Computed values

According to DFT-PBEsol, Zn substituting for Sn (site 2 of 2) in AgCu2Sn [Pmm2] (12.5% Zn) has a lattice parameter a of 4.440 Å, a lattice parameter b of 5.581 Å, a unit-cell parameter c of 4.884 Å, a ⟨dNN⟩ (dopant site, 12-fold coordination) of 2.707 Å and a lattice volume change on a per-atom basis of -1.723 %.
At the PBE+D3(BJ) level, monoclinic ZrTiSe3Te [Pm] shows a lattice parameter a of 6.141 Å, a lattice parameter b of 3.624 Å, a unit-cell parameter c of 6.347 Å, a D_calc of 5.920 g/cm³, a mean nearest-neighbour (NN) spacing of 2.618 Å and a β angle of the conventional unit cell of 90.10 degrees.
At the DFT-PBEsol level, cobalt at the copper position (Co(Cu)) (site 1 of 2) in tetragonal Cu2ZnHfS4 [I-4] (1 in 8) shows a lattice parameter a of 5.313 Å, a unit-cell parameter c of 10.83 Å, a ⟨dNN⟩ (dopant site, 4-fold coordination) of 2.238 Å and a lattice volume change on a per-atom basis of -0.560 %.
At the DFT-PBE level, tetragonal HfZrSiGeO8 [I-4] shows a lattice parameter a of 4.837 Å and a unit-cell parameter c of 10.63 Å.
At the DFT-PBEsol level, tetragonal Ga2Al2NSb3 [P-4m2] shows a lattice parameter a of 4.059 Å, a unit-cell parameter c of 11.50 Å, a D_calc of 5.018 g/cm³, a mean nearest-neighbour (NN) spacing of 2.450 Å and an average nearest-neighbor distance around N (CN = 4) of 2.189 Å.
At the DFT (LDA) level, FeB [Pnma] shows a lattice parameter a of 5.238 Å, a lattice parameter b of 2.930 Å, a unit-cell parameter c of 3.921 Å, a D_calc of 7.356 g/cm³, a mean nearest-neighbour (NN) spacing of 1.939 Å and a shortest interatomic contact of 1.782 Å. In the lab, it shows a = 5.501, b = 2.948, c = 4.06 Å (powder X-ray diffraction, on the paper's own axes) and a density of 6.75 g/cm³.
At the PBE+D3(BJ) level, nitrogen at the sulfur position (N(S)) in 2H-tungsten disulfide [P63/mmc] (under +3% of biaxial strain in the (0001) plane, 25% N) shows a lattice parameter a of 3.248 Å, a unit-cell parameter c of 11.33 Å, a ⟨dNN⟩ (dopant site, 3-fold coordination) of 2.083 Å and a lattice volume change on a per-atom basis of -5.700 %.
At the DFT-PBE level, monoclinic NiCuAl2 [Cm] shows a lattice parameter a of 8.910 Å, a lattice parameter b of 2.917 Å, a unit-cell parameter c of 4.178 Å, a D_calc of 5.690 g/cm³, a mean nearest-neighbour (NN) spacing of 2.506 Å and a β angle of the conventional unit cell of 108.7 degrees.
At the DFT-PBE level, phosphorus at the silicon position (P(Si)) (site 7 of 7) in trigonal ordered Ge0.125Si0.875C [P3m1] (14.3% P) shows a lattice parameter a of 3.126 Å, a unit-cell parameter c of 20.22 Å, a ⟨dNN⟩ (dopant site, 4-fold coordination) of 1.863 Å and a lattice volume change on a per-atom basis of -0.611 %.
According to PBE+D3(BJ), bismuth at the sulfur position (Bi(S)) in hexagonal NbMoSe2S2 [P-6m2] (25% Bi) has a lattice parameter a of 3.302 Å, a unit-cell parameter c of 12.67 Å, a ⟨dNN⟩ (dopant site, 3-fold coordination) of 2.990 Å and a lattice volume change on a per-atom basis of 4.083 %.
According to DFT-r2SCAN, B substituting for N (next to 6 Ti) in Ti2ZrCN2 [P3m1] (25% B) has a lattice parameter a of 3.147 Å, a unit-cell parameter c of 7.695 Å, a ⟨dNN⟩ (dopant site, 6-fold coordination) of 2.241 Å and a lattice volume change on a per-atom basis of 3.221 %.
At the DFT-PBE level, tetragonal ZrSi5N8 [I-4] shows a lattice parameter a of 6.715 Å and a unit-cell parameter c of 6.657 Å.
At the DFT-PBE level, niobium at the titanium position (Nb(Ti)) (site 2 of 2) in orthorhombic ordered Hf0.25Ti0.75O2 [Immm] (16.7% Nb) shows a lattice parameter a of 6.118 Å, a lattice parameter b of 6.683 Å, a unit-cell parameter c of 6.689 Å, a ⟨dNN⟩ (dopant site, 6-fold coordination) of 2.007 Å and a lattice volume change on a per-atom basis of 1.756 %.
According to DFT-PBE, tin at the gallium position (Sn(Ga)) in cubic MgCdGa4O8 [F-43m] (25% Sn) has a lattice parameter a of 8.836 Å, a ⟨dNN⟩ (dopant site, 6-fold coordination) of 2.158 Å and a lattice volume change on a per-atom basis of 7.829 %.
According to DFT-PBEsol, AuCu3Sn4 [P-3m1] has a lattice parameter a of 4.174 Å, a unit-cell parameter c of 10.23 Å, a D_calc of 9.281 g/cm³, a mean nearest-neighbour (NN) spacing of 2.603 Å and a shortest interatomic contact of 2.465 Å.
At the DFT-PBE level, antimony at the tin position (Sb(Sn)) in perovskite barium stannate (1 in 8) shows a lattice parameter a of 4.195 Å, a ⟨dNN⟩ (dopant site, 6-fold coordination) of 2.045 Å and a lattice volume change on a per-atom basis of 1.145 %.